Calculated properties

At the AM05 level, ordered RbBa1.5Sr1.5 in R3m (on the lattice of Cs2Ba3Sr3) shows an average DOS within approximately ±0.2 eV of the Fermi level of 1.120 states/eV per atom.

According to RPBE, GaSb in I-4m2 (remark: without LO-TO splitting) has a highest-frequency Γ mode without LO–TO splitting of 130 cm^-1. When GaSb (zinc blende, F-43m) is measured, the highest zone-centre phonon is 225.6 cm⁻¹ (Raman scattering).

At the PBEsol level, AuCuSn2 in P-3m1 (-1.5% uniaxial strain along [0001]) shows a V/N of 20.2 Å^3/atom.

At the PBE level, Ba3ZrTi2O9 in P-3m1 (+4.5% shear strain between [0001] and [1-100]) shows an electron effective mass m* of 0.62 m₀.

According to HSE06@PBE, ordered Ge0.25Si0.75O2 in Cmmm (-0.5% biaxial strain in the (001) plane) has a computed min. direct gap of 5.998 eV.

At the MACE-MPA-0 (machine-learned potential) level, LaTaO4 in Cmc21 shows a V/N of 14.1 Å^3/atom. When it is measured, the volume is 13.72 Å³/atom (diffraction).

At the PBE level, NbTiSiGe in Pmmm shows a density ρ of 6.276 g/cc, a mean NN distance of 2.607 angstrom, an a of 3.618 angstrom, a lattice constant b of 4.655 angstrom, a lattice parameter c of 7.587 angstrom and an average distance from the Nb site to its 12 nearest neighbors of 2.858 angstrom.

According to PBEsol, Zn4S3Se in Pm has a direction-averaged hole mass mh (harmonic mean) of 0.367 m₀.

According to PBEsol, ordered Cd0.5Hg0.5O in P4/mmm (+2.25% uniaxial strain along [100], other dimensions held) has an average DOS within approximately ±0.2 eV of the Fermi level of 0.170 states/eV per atom, an average vF of 3.623 10⁵ m/s, an energy relative to the unstrained structure of 3.372 meV atom⁻¹ and a uniaxial tensile stress (negative in compression) of 3.803 GPa.

According to PBE, ZrSn2N4 in Pm has a density ρ of 5.294 g/cc, a mean NN distance of 2.058 angstrom, an a of 8.758 angstrom, a lattice constant b of 3.492 angstrom, a lattice parameter c of 8.895 angstrom and a conventional unit cell angle β of 117.5 deg.

According to PBEsol, Li2SrTa2O7 in I4/mmm (on the lattice of Li2CaTa2O7) has an electron effective mass m* of 0.41 m₀.

According to MACE-MPA-0+D3(BJ) (machine-learned potential), B6Sb5N in P31m has an E_f of 0.37 eV/atom.